First-principles data

We ran optB88-vdW on the F_{O} defect (2-fold site) in tetragonal PbTiO3 (1 in every 18 substituted) and found that its calculated widest gap near the Fermi level is 2.184 eV and its calculated gap between filled and empty levels is 0.000 eV.
We ran GGA-PBE on a BiCuSeO(1 0 0) slab (P4/nmm, No. 129) (film thickness 5.9 Å) and found that its mean distance to the nearest neighbour is 2.317 Å, its distance between the film's outermost nuclei is 4.502 Å and its shortest distance between two atoms is 2.191 Å.
When a Ti2PdZn(1 1 0) slab (P4/mmm, No. 123) (film thickness 9.0 Å) is calculated with revPBE, the calculated band gap is 0.00 eV.
We ran HSE06+D3(BJ) on a 2D form of Sb2Te3 and found that its calculated band gap is 1.18 eV.
When Mg2Cd2Zn3HgTe8 (Cm, No. 8) is calculated with GGA-PBE, the energy of formation is -0.51 eV/atom.
We ran LDA on an ordered Ga0.2Al0.8Sb(1 0 0) slab (Imm2, No. 44) (film thickness 8.7 Å) and found that its ionization energy is 5.01 eV.
We ran r²SCAN on a KLaTiO4(1 0 0) slab (P4/nmm, No. 129) (film thickness 5.7 Å) and found that its ionization energy is 4.45 eV.
We ran rev-vdW-DF2 on Ge4SeS3 (R3m) and found that its mean electron mass is 0.37 m_e.
We ran GGA-PBEsol on MnSb (P63/mmc, No. 194) and found that its volume is 18.8 Å³/atom. As measured, it has a volume of 21.26 Å³/atom (diffraction).
When YAl5N6 (C2/m, No. 12) is calculated with GGA-PBE, the bulk modulus is 216 GPa.
When a sheet of 2H-SnS2 (P-3m1) (3 layers) is calculated with PBEsol+D3(BJ), the mean electron mass is 0.38 m_e.
When a Sc2ZnAl(1 1 0) slab (Fm-3m, No. 225) (film thickness 9.4 Å) is calculated with GGA-PBEsol, the mean distance to the nearest neighbour is 2.849 Å, the distance between the film's outermost nuclei is 7.217 Å and the shortest distance between two atoms is 2.814 Å.
We ran GGA-PBEsol on Ti-site vanadium in ZrTiNbN3 (I4mm, No. 107) (1 in every 5 substituted) and found that its lattice constant a is 3.105 Å, its lattice constant c is 13.15 Å, its mean distance from the doped site to its 6 nearest neighbours is 2.184 Å and its change in volume per atom is -0.311 %.
When a sheet of Bi2BrI5 (Cm) (2 layers) is calculated with r2SCAN+rVV10, the calculated smallest direct gap is 2.755 eV.
We ran rSCAN on a 2D form of ordered Mo0.5W0.5Te2 and found that its work function is 4.62 eV.
We ran GGA-PBEsol on a CoNiAl5(0 1 0) slab (Cm, No. 8) (film thickness 4.2 Å) and found that its calculated band gap is 0.00 eV.